First-principles data

Task: estimate the DFT-r2SCAN result for ordered Ge1.5Si0.5C (Cm) (at a pressure of 5 GPa).
Answer: average DOS within approximately ±0.2 eV of the Fermi level 0.060 states/eV per atom

Task: estimate the HSE06+D3(BJ) result for C18H8N4O2 (P21/c) (at 1 GPa).
Answer: theoretical min. direct gap 2.567 eV

Q: What does PET-OMat-S (machine-learned potential) give for wolframite TaInO4 ((001)-plane biaxial strain: +1%)?
A: The strain energy per atom is 2.030 meV/atom and the mean in-plane stress σ∥ (positive = tensile) is 2.566 GPa.

Task: estimate the MACE-MPA-0 (machine-learned potential) result for Co3RuNbTa (R3m) ((11-20)-plane biaxial strain: +1.6%).
Answer: atomic volume 14 Å³ per atom

Task: estimate the SevenNet-0 (machine-learned potential) result for Cs2RbRhO6 (Fm-3m) (-1% biaxial strain in the (001) plane).
Answer: atomic volume 21 Å³ per atom

Q: What does DFT-r2SCAN give for Mg2NiCu3 (R-3m)?
A: The formation energy per atom is -0.1 eV/atom.

Q: What does mBJ give for RbYbSe2 (R-3m) (-0.5% biaxial strain in the (0001) plane) (remark: 4f levels left out)?
A: The theoretical bandgap energy is 3.1 eV.

Task: estimate the DFT-r2SCAN result for VGaO4 (Cmcm) (-1.5% uniaxial strain parallel to [100]).
Answer: theoretical min. direct gap 3.590 eV

Q: What does PET-OMat-S (machine-learned potential) give for Ba2MnS3 (Pnma) (remark: not the ground state)?
A: The atomic volume is 28 Å³ per atom.
In experiments on Ba2MnS3 (Pnma), the volume is 27.35 Å³/atom (25 K, diffraction).

Task: estimate the DFT-r2SCAN result for CrPbF6 (R-3).
Answer: average DOS within approximately ±0.2 eV of the Fermi level 0.602 states/eV per atom, spin polarisation in the vicinity of the Fermi level 100 % and maximum site-projected spin moment 2.059 μ_B

Q: What does DFT-r2SCAN give for Zr4HfAlN6 (C2/m) (-0.5% biaxial strain in the (001) plane)?
A: The average DOS within approximately ±0.4 eV of the Fermi level is 0.255 states/eV per atom, the strain energy per atom is 0.825 meV/atom and the mean in-plane stress σ∥ (positive = tensile) is -2.013 GPa.

Q: What does DFT-PBEsol give for MgPt4Sc5 (P4/mmm)?
A: The formation energy per atom is -1.0 eV/atom.

Q: What does r²SCANh give for Bi2O2S (Pnnm) ((100)-plane biaxial strain: +1%)?
A: The theoretical min. direct gap is 2.158 eV.

Q: What does optPBE-vdW give for RhBaSeO6 (P312)?
A: The spin polarisation in the vicinity of the Fermi level is -76.16 % and the maximum site-projected spin moment is 0.528 μ_B.

Q: What does DFT-r2SCAN give for Na2AlH5 (P4/mmm)?
A: The atomic volume is 12 Å³ per atom.

Task: estimate the LAK result for half-Heusler CuMgSb ((001)-plane biaxial strain: +1.5%).
Answer: atomic volume 21 Å³ per atom
Experimentally, unstrained CuMgSb (F-43m) has a volume of 19.55 Å³/atom (diffraction).

Q: What does PET-OMat-S (machine-learned potential) give for PdRh2Cu4Cr (P-4m2)?
A: The isotropic shear modulus μ (Hill approximation) is 57.38 GPa, the Young's modulus E in the Hill approximation is 153.6 GPa, the C11 is 207.3 GPa, the C12 is 146.0 GPa, the C13 is 130.4 GPa and the C33 is 201.2 GPa.

Task: estimate the DFT-HSE06 result for TlSe-type In0.5Ga0.5Te.
Answer: theoretical bandgap energy 0.2 eV

Q: What does HSEsol give for a sheet of TiCl3?
A: The maximum site-projected spin moment is 0.919 μ_B.

Q: What does v2-sregTM give for NiCoRu (P3m1)?
A: The average DOS within approximately ±0.2 eV of the Fermi level is 1.118 states/eV per atom, the spin polarisation in the vicinity of the Fermi level is -36.25 % and the maximum site-projected spin moment is 1.843 μ_B.

Task: estimate the SCAN result for Al3InBN5 (Cm) (remark: doubtful: it includes the strain energy of another functional's geometry).
Answer: formation energy per atom -1.1 eV/atom

Task: estimate the revPBE0 result for K2PdS2 (Cmc21).
Answer: theoretical bandgap energy 3.1 eV

Q: What does WC give for ZnMg5 (Amm2)?
A: The average DOS within approximately ±0.2 eV of the Fermi level is 0.347 states/eV per atom.

Task: estimate the DFT-HSE06 result for MnNiCa3O6 (R-3c) (remark: not the ground state).
Answer: net spin moment 0.5 μB/atom

Task: estimate the DFT-HSE06 result for Zn2Ag2Sr3Sb4 (P-3m1) (remark: doubtful: it includes the strain energy of another functional's geometry).
Answer: formation energy per atom -0.7 eV/atom

Task: estimate the DFT-PBEsol result for Cs3PSeS2 (Cm) (Cm-ordered, unlike-pair fraction 33%).
Answer: formation energy per atom -0.9 eV/atom

Q: What does vdW-DF3-opt2 give for cubic perovskite NbBaO3 (Pm-3m) (at a pressure of 6 GPa)?
A: The atomic volume is 13 Å³ per atom.
Experiment gives NbBaO3 (Pm-3m) at ambient pressure a volume of 13.18 Å³/atom (diffraction).

Q: What does DD-r²SCANH give for R-Nb2O5?
A: The theoretical min. direct gap is 5.314 eV.
Measurements on Nb2O5 (orthorhombic, Pbam) find a band gap of 3.5 eV.

Task: estimate the MACE-MPA-0 (machine-learned potential) result for In2ZnPdIr2Zr3 (Amm2).
Answer: compression modulus 123 GPa

Q: What does DFT-PBEsol give for Heusler MnCo2Si (Fm-3m) (-1.6% biaxial strain in the (001) plane)?
A: The net spin moment is 1.2 μB/atom.
As measured, unstrained MnCo2Si (full-Heusler, Fm-3m) has a saturation moment per atom of 1.27 μB (bulk).

Q: What does DFT (LDA) give for B4N2AsSb (P-4m2)?
A: The theoretical bandgap energy is 0.0 eV.

Q: What does TASK give for wurtzite GaAs?
A: The theoretical min. direct gap is 1.508 eV.
As measured, GaAs (F-43m) has a band gap of 1.42 eV (300 K, bulk).